First-principles data

Sb₂Ge₃O₉, Si_Ge in a sheet, 1 in 6 / WC / electron affinity 2.24 eV
CrZrCN (P3m1) / PBEsol / net moment 0.41 μB per atom
orthorhombic nickel monogermanide (Pnma) / PBE / lattice constant a 5.407 Å / lattice constant b 3.477 Å / lattice constant c 5.828 Å / density 7.962 g/cm³ / mean distance to the nearest neighbour 2.353 Å / shortest distance between two atoms 2.353 Å [measured: a = 5.4, b = 3.45, c = 5.85 Å (powder, X-ray diffraction, on the paper's own axes)]
1T-PtSSe, sheet, 2 layers / LDA (remark: doubtful) / electron affinity 5.53 eV
MoSSe (P3m1) / GFN1-xTB (tight binding) (remark: doubtful: it relaxed to a cell whose proportions differ from the given one's by over 8%) / computed widest gap near the Fermi level 0.480 eV / computed gap between filled and empty levels 0.480 eV [measured: MoSSe (P3m1): optical gap 1.68 eV (film, 1 layer, photoluminescence)]
columbium, (110) film, about 12 Å thick, with Fe for the outermost Nb / PBE / work function 4.03 eV
scandium aluminum nitride (Sc₂AlN₃) (I4/mmm), (110) surface, 8.8 Å film / rev-vdW-DF2 (remark: doubtful: it includes the strain energy of another functional's geometry) / surface energy 1.28 J/m²
tantalum tungsten nitride (TaW₂N₃) (P6̄2m), (101̄0) surface, 17.3 Å film / PBEsol / work function 4.61 eV
Nb₂CO (P6̄m2), neutral Oᵢ, 36-atom cell, from the pure elements / MACE-MPA-0 (machine-learned potential) / defect formation energy -1.52 eV
Ga₂NAs (R3m), (112̄0) surface, 3.6 Å film / r2SCAN / ionization potential 5.70 eV
intermetallic AuAg (R3̄m), (112̄0) surface, 4.4 Å film / PBE / mean distance to the nearest neighbour 2.884 Å / distance between the film's outermost nuclei 2.873 Å / shortest distance between two atoms 2.865 Å
titanium niobium silicide (TiNbSi₄) (Amm2) / r2SCAN / lattice constant a 3.580 Å / lattice constant b 3.536 Å / lattice constant c 13.77 Å / density 4.823 g/cm³ / mean distance to the nearest neighbour 2.505 Å / mean distance from Nb to its 10 nearest neighbours 2.712 Å
lithium silver copper antimonide (Li₄AgCuSb₂) (R3m) / SevenNet-l3i5 (machine-learned potential) / lowest optical phonon at the zone centre (negative if imaginary) 40.96 cm⁻¹
gallium mononitride, (110) film, about 8 Å thick, with Al for the outermost Ga / PBE / electron affinity 3.89 eV
thallium lead tin telluride (Tl₂PbSnTe₄), (100) film, about 7 Å thick ({0001} on the underlying hexagonal axes), with Cs for the outermost Tl / PBEsol / density of states within about 0.2 eV of the Fermi level 0.711 states/eV per atom
cesium rubidium platinum iodide (CsRbPtI₆) (F4̄3m) / PBEsol / energy of formation -1.02 eV per atom
ZnCdSSe (Pmm2) / PET-OMat-S (machine-learned potential) / shear modulus (Hill average) 22.51 GPa / Young's modulus (Hill average) 59.34 GPa / Poisson's ratio (Hill average) 0.318 / longitudinal speed of sound in a polycrystal 4.177 km/s / transverse speed of sound in a polycrystal 2.156 km/s / elastic Debye temperature 246.6 K
CdZnS2 (P3m1), neutral Zn vacancy (site 2 of 2), 32-atom cell / PW91+U (remark: doubtful: the moment doesn't fit the electron count, so bands are partly filled on this k-mesh) / computed widest gap near the Fermi level 1.615 eV / computed gap between filled and empty levels 0.000 eV
bcc Fe (Im-3m), (001) surface, 5.7 Å film / r2SCAN / density of states within about 0.2 eV of the Fermi level 0.991 states/eV per atom / spin polarisation near the Fermi level -71.26 % / largest spin moment on one atom 3.175 μB
tetragonal rutile vanadium(IV) oxide, (001) surface, 5.6 Å film / r2SCAN / density of states within about 0.2 eV of the Fermi level 0.365 states/eV per atom / spin polarisation near the Fermi level 100 % / largest spin moment on one atom 1.084 μB
ilmenite magnesium metastannate / PBE+D3 / computed band gap 2.92 eV [measured: MgSnO3 (phase not stated): optical gap 3.38 eV (film, direct allowed, spray-deposited from 1:1 Mg:Sn solution, annealed at 500 C, Tauc plot)]
aluminium (Fm3̄m) / PBE+D3(BJ) / computed band gap 0.00 eV [measured: band gap 0 eV (a metal, no gap)]
PdTeSe (P3m1), (112̄0) surface, 5.8 Å film / PBEsol / density of states within about 0.2 eV of the Fermi level 0.301 states/eV per atom
intermetallic AgCuAl₂ (P4mm), (110) surface, 7.9 Å film / PBEsol / density of states within about 0.2 eV of the Fermi level 0.385 states/eV per atom